Calculated properties

## tetragonal NaPtCu in No. 129
r²SCAN+rVV10 results
formation enthalpy: 0.1 eV/atom

## rhombohedral CoAl15Sb12As4 in No. 160
r²SCAN+rVV10 results
cell volume per atom: 27 Å³/atom

## Li4Sn3Se8 in C2/m
r²SCAN results
formation enthalpy: -0.8 eV/atom

## hexagonal HfNi6Si4 in No. 187
r²SCAN results
cell volume per atom: 12 Å³/atom

## rhombohedral lanthanum aluminate in No. 167
r²SCAN results
calculated VBM–CBM gap: 4.4 eV
observed: band gap 5.6 eV (single crystal, optical measurement)

## triclinic potassium dimolybdate in No. 2
HSE results
calculated smallest direct band-gap energy Eg,dir: 4.78 eV
calculated electronic band gap Eg with SOC included: 4.78 eV

## BaSr4O5 in R-3m
r²SCAN+rVV10 results
calculated VBM–CBM gap: 3.2 eV

## CdAlAsSe in Pca21
r²SCAN, without spin-orbit coupling, at 300 K results
electron effective mass for density of states calculations: 0.13 m_0
valence-band DOS effective mass: 0.90 m_0

## Ba2NiUO6 in Fm-3m, interstitial H
r²SCAN+U results
binding energy (BE) of one additional H atom: -0.11 eV
effective volume of one added hydrogen atom: 7.5 Å3
ΔM_tot of the cell on adding one H atom: 1 μB

## trigonal Ba2Ni2Ga in No. 164
r²SCAN+rVV10 results
bulk modulus: 27 GPa

## monoclinic HfMoSb4 in No. 8
r²SCAN results
shear modulus G: 68 GPa
Young's modulus (Y): 164 GPa

## orthorhombic calcium stannate
HSE results
calculated smallest direct band-gap energy Eg,dir: 4.32 eV
density ρ: 5.57 g/cc
decomposition energy (negative if stable): -9 meV atom⁻¹
observed: density 5.572 g/cm³ (perovskite type, X-ray cell volume)

## cubic La2Pt2O7 in No. 227
r²SCAN results
density ρ: 8.85 g/cc
decomposition energy (negative if stable): 1 meV atom⁻¹
cohesive energy (E_coh): 5.68 eV/atom

## Ca3CoRhO6 in C2/c
r²SCAN+U results
remark: the magnetic order is undecided
maximum atomic magnetic moment μ_max: 2.65 μB
μ0M: 0.00 T
FM stabilisation energy against the most favourable competing order: -1 meV per magnetic atom
observed: Ca3CoRhO6 (R-3c): ordered moment 3.7 μB (for Co, along c, ordered trigonal prismatic Co site, neutron diffraction), saturation moment per atom 0.3636 μB (in a saturating field, field-induced saturation magnetisation)

## trigonal ScHf3N2 in No. 164, N self-interstitial (N(i))
r²SCAN results
binding energy (BE) of one additional N atom: 3.98 eV
effective volume of one added nitrogen atom: -2.6 Å3
ΔM_tot of the cell on adding one N atom: 2.58 μB

## Sc2GeSe4 in Fd-3m, (111) surface
r²SCAN+rVV10 results
VBM depth below vacuum: 4.4 eV

## monoclinic lanthanum zinc titanate in No. 14
r²SCAN+rVV10 results
cell volume per atom: 12 Å³/atom
observed: volume 12.33 Å³/atom (diffraction)

## ScInS3 in Cmc21
HSE06+D3 results
K_HSE06: 47 GPa
shear modulus calculated with the HSE06 hybrid functional: 22 GPa
E (HSE06): 58 GPa

## rhombohedral thallium bismuth selenide in No. 166
HSE results
calculated VBM–CBM gap: 0.5 eV

## orthorhombic MgGeN2 in Pna21
r²SCAN+rVV10 results
density ρ: 4.44 g/cc
decomposition energy (negative if stable): -258 meV atom⁻¹
cohesive energy (E_coh): 4.66 eV/atom
observed: density 4.41 g/cm³ (X-ray density, X-ray powder diffraction)

## tetragonal MgZnSi2P4 in No. 82
the study of doping limits (r²SCAN, against HSE06's band edges) results
n-type doping limit below the conduction band minimum: -0.16 eV
VBM-referenced Fermi energy at the hole-doping limit: 0.51 eV
doping limit (lesser of n-type and p-type): -0.16 eV

## trigonal Ca3La2Ag2ZrF18 in No. 143, spin-paired calculation
PBE0 results
calculated VBM–CBM gap: 6.7 eV

## monoclinic Sc2Zr2N3(101) in No. 12
r²SCAN results
E_vac − EF: 3.0 eV

## orthorhombic Zr5BN4 in No. 63
r²SCAN results
density ρ: 7.01 g/cc
decomposition energy (negative if stable): 36 meV atom⁻¹
cohesive energy (E_coh): 7.08 eV/atom
density of states at the Fermi energy: 0.29 per eV per atom

## orthorhombic LaPdGe2 in No. 63
r²SCAN results
net magnetization: 0.0 μB/atom

## rhombohedral Sr7Zr(BO3)6 in No. 148
r²SCAN results
bulk modulus: 44 GPa

## BaSc2Te4 in Pnma
an optimally tuned hybrid (PBE-based) results
tuned amount of Fock exchange in the short range: 37.6 %
Wannier spread Ω of the orbital used for tuning: 3.47 Å²

## C14 Laves phase ZrRu2(20-21)
r²SCAN results
surface energy per unit area: 2.6 J m⁻²

## monoclinic Pb3GeO5 in No. 4
r²SCAN+rVV10 results
cell volume per atom: 17 Å³/atom
observed: volume 16.69 Å³/atom (diffraction)

## Co5Ga3 in Cmmm
r²SCAN results
degree of current spin polarization (negative when minority-spin dominated): 97 %
lowest Drude plasma frequency in any crystal direction: 4.44 eV
intraband plasma frequency maximised over crystal directions: 5.03 eV
ρλ: 15.4 10⁻¹⁶ Ω m²
ρλ along the best axis: 14.3 10⁻¹⁶ Ω m²
resistivity–mean free path product along the least favorable axis: 17.2 10⁻¹⁶ Ω m²

## Tm3Pd8Sb4 in Fm-3m
GGA-PBEsol results
density ρ: 11.18 g/cc
decomposition energy (negative if stable): 16 meV atom⁻¹
density of states at the Fermi energy: 0.58 per eV per atom

## rhombohedral strontium orthoborate in No. 167
r²SCAN results
density ρ: 4.26 g/cc
decomposition energy (negative if stable): -80 meV atom⁻¹
cohesive energy (E_coh): 6.26 eV/atom